| compound | space group | case | experiment | functional | remark | result |
|---|---|---|---|---|---|---|
| ordered Mg0.25Cd0.125Zn0.625O | Cm | biaxial ε∥ = -1%, (001) plane | - | DFT (r2SCAN) | - | largest O–ligand distance in the first coordination shell 2.207 Å; strain perpendicular to the (001) plane 1.149 % |
| SiO2 | P6_422 | uniaxial strain ∥ [1-100]: +3% | - | PET-OMat-S (machine-learned potential) | - | strain energy 5.072 meV/atom; tension-positive uniaxial stress 3.947 GPa |
| GeSi2 | C2/m | +3% uniaxial strain along [100], other dimensions held | - | GFN1-xTB (tight binding) | - | strain energy 8.226 meV/atom; tension-positive uniaxial stress 3.704 GPa |
| MgAl2S2Se2 | C2 | - | - | DFT (PBEsol) | - | E_form -1.07 eV atom⁻¹ |
| SnCSi6 | R3m | - | - | DFT (PBE) | - | min. optical phonon freq. at Γ (imag. as negative) 100.9 cm^-1 |
| ordered W0.75Mo0.25S2 | P-6m2 | uniaxially strained by +2.4% along [0001], zero transverse strain | - | PBE+D3(BJ) | - | min. optical phonon freq. at Γ (imag. as negative) 17.19 cm^-1; mean electronic dielectric constant ε∞ 11.46 |
| BiSBr | - | sheet | - | hybrid DFT (HSE06) | - | calculated bandgap 2.44 eV |
| CrI2 | P2_1 | - | CrI2 (Cmc21): volume 33.43 Å³/atom (diffraction) | PBE+D3(BJ) | - | volume 31.3 Å3/atom |
| NbOsO4 | Cmmm | - | - | MACE-MPA-0 (machine-learned potential) | - | arithmetic mean of the Voigt and Reuss shear moduli 40.79 GPa; E_VRH 115.1 GPa; νH 0.411; longitudinal wave speed cL in a polycrystal 5.712 km/s; shear sound speed (polycrystalline) 2.223 km/s; Debye temperature ΘD from the average sound velocity 331.1 K |
| YSc2InN4 | Pmm2 | biaxial ε∥ = -2%, (001) plane | - | DFT (PBEsol) | - | me* 0.24 m₀ |
| Cd5ZnS2Se4 | P3m1 | - | - | Stillinger-Weber (force field) | - | compression modulus 58 GPa |
| Be5Sc | P6/mmm | - | - | DFT (PBEsol) | - | electronic DOS in a window of about ±0.2 eV centered on the Fermi energy 0.258 states/eV per atom; direction-averaged ωp 5.129 eV; in-plane Drude plasma frequency 5.046 eV; Drude plasma energy ħω_p along the c axis 5.292 eV; orientationally averaged ρλ figure of merit 11.71 10⁻¹⁶ Ω m²; basal-plane ρλ 11.83 10⁻¹⁶ Ω m² |
| ordered Ba0.5Sr0.5ZrO3 | Imm2 | under 16 GPa pressure | - | DFT (LDA) | - | calculated bandgap 3.62 eV |
| LiZr2S4 | C2/m | -3.6% equibiaxial strain in (100), other strain components zero | - | DFT (PBEsol) | - | electronic DOS in a window of about ±0.2 eV centered on the Fermi energy 0.268 states/eV per atom; strain energy 29.60 meV/atom; avg. in-plane stress (+ = tension) -7.263 GPa |
| Na3AsSe4 | P-42_1c | under 3 GPa pressure | - | DFT (LDA) | - | volume 21.0 Å3/atom |
| Sb2SeTe2 | - | two-dimensional (2D) nanosheet, -0.75% uniaxial strain along the shortest lattice vector | - | WC | doubtful | electron affinity (EA) 4.03 eV |
| CrCoO3 | R3c | - | - | PET-OMat-S (machine-learned potential) | not the ground state | C44 140.8 GPa; νH 0.251; longitudinal wave speed cL in a polycrystal 7.899 km/s; shear sound speed (polycrystalline) 4.556 km/s; Debye temperature ΘD from the average sound velocity 712.9 K |
| Cd3MnTe4 | Pmm2 | +4.5% equibiaxial strain in (001), other strain components zero | - | DFT (LDA) | - | net spin moment 0.00 μB/atom |
| Zr2HfS6 | I4/mmm | under 6 GPa pressure | - | vdW-DF-cx | - | electronic DOS in a window of about ±0.2 eV centered on the Fermi energy 0.190 states/eV per atom |
| MgInAlO4 | R3m | under 4.5 GPa pressure | - | MACE-MPA-0 (machine-learned potential) | - | volume 11.2 Å3/atom |
| ordered Ga1.5Al0.5S3 | R3 | - | - | DFT (PBEsol) | - | hole eff. mass (directional harmonic avg.) 0.570 m₀; arithmetic mean of the Voigt and Reuss shear moduli 36.96 GPa; E_VRH 98.34 GPa; C11 162.6 GPa; C12 80.39 GPa |
| ordered Y2Mg0.5Zn0.5Te4 | F-43m | under 0.5 GPa pressure | - | GLLB-SC | - | calculated bandgap 0.70 eV |
| CdMgGa4O8 | F-43m | - | - | HSE06@PBE | - | calculated smallest direct gap 3.883 eV |
| MoSnS4 | P2/m | - | - | hybrid DFT (HSE06) | - | calculated bandgap 0.00 eV |